Task: estimate the HSE06 result for CaZrP2 [R-3m].
Answer: theoretical band gap 0.00 eV

Task: estimate the HSE06 result for Na2LiCeBr6 [P21/c].
Answer: theoretical band gap 4.82 eV

Q: What does r²SCAN give for LaCo4 [I4/mmm]?
A: The theoretical band gap is 0.00 eV.

Q: What does HSE06 give for Cs2CdTiS4 [Fddd]?
A: The theoretical band gap is 3.33 eV.

Q: What does r²SCAN give for Fe3NiSb4 [P2/m]?
A: The theoretical band gap is 0.00 eV.

Q: What does HSE06 give for CdMnIn2Cl6 [R-3]?
A: The theoretical band gap is 3.58 eV.

Experimentally, BaAl2O4 (P63) has a band gap of 5.8 eV (approximate).
Task: estimate the HSE06 result for BaAl2O4 [P6322].
Answer: theoretical band gap 5.61 eV

Task: estimate the HSE06 result for Cs2PuBr4 [I4/mmm].
Answer: theoretical band gap 0.90 eV

Q: What does HSE06 give for Na2CrPa2Se6 [P-1]?
A: The theoretical band gap is 1.97 eV.

Q: What does HSE06 give for C16H13NO [P-1]?
A: The theoretical band gap is 2.48 eV.

Q: What does r²SCAN give for Hf2Nb3Si4 [P21/c]?
A: The theoretical band gap is 0.00 eV.

Task: estimate the HSE06 result for Mg(SH)I [P63mc].
Answer: theoretical band gap 4.31 eV

Q: What does r²SCAN+rVV10 give for Cs2CaGeI6 [P4/mmm]?
A: The theoretical band gap is 1.25 eV.

Q: What does HSE06 give for C30H46 [P-1]?
A: The theoretical band gap is 5.27 eV.

Q: What does HSE06 give for Ni2PtSn [P4/mmm]?
A: The theoretical band gap is 0.00 eV.

Q: What does HSE06 give for MgFeTiO4 [P41]?
A: The theoretical band gap is 2.35 eV.

Task: estimate the HSE06 result for LaSiF [Cmcm].
Answer: theoretical band gap 0.00 eV

Q: What does HSE06 give for Na2ZrSnSe4 [P2/m]?
A: The theoretical band gap is 0.12 eV.

Task: estimate the HSE06 result for AgCu3F9 [P21/m].
Answer: theoretical band gap 0.00 eV

Measurements on Lu2Si2O7 (C2/m) find an optical gap of 7.15 eV (10 K, exciton peak in synchrotron VUV luminescence excitation).
Q: What does HSE06 give for Lu2Si2O7 [P43212]?
A: The theoretical band gap is 7.03 eV.

Task: estimate the HSE06 result for K3VO4 [I-42m].
Answer: theoretical band gap 5.19 eV

Task: estimate the r²SCAN+U+rVV10 result for Rb2NiBr4Cl2 [I4/mmm].
Answer: theoretical band gap 0.00 eV

Q: What does HSE06 give for LaRuSiN [P4/nmm]?
A: The theoretical band gap is 0.00 eV.

Measurements on Ni3S2 (R32) find a band gap of 0 eV (a metal, no gap).
Q: What does HSE06 give for Ni3S2 [Cmcm]?
A: The theoretical band gap is 0.00 eV.